Calculated properties

HfSn2 (Cmcm, No. 63), +1.5% shear strain between [001] and [010]
functional: r2SCAN
reflectance at 589 nm: 55.61 %
refractive index at 589 nm: 3.957
extinction coefficient at 589 nm: 3.330
refractive index at 193 nm: 1.048
extinction coefficient at 193 nm: 2.799

HfZr2Se6 (P-31m, No. 162), P-31m order with 33% unlike pairs
functional: r2SCAN+D3(BJ)
energy of formation: -1.57 eV per atom

wurtzite magnesium telluride (P63mc, No. 186), -3% uniaxial strain along [11-20]
functional: PBEsol
volume: 33.1 Å³ per atom
experimental value: unstrained MgTe (P63mc): volume = 33.00 Å³/atom (diffraction)

CuZn7 (R-3m, No. 166)
functional: WC
theoretical band gap: 0.00 eV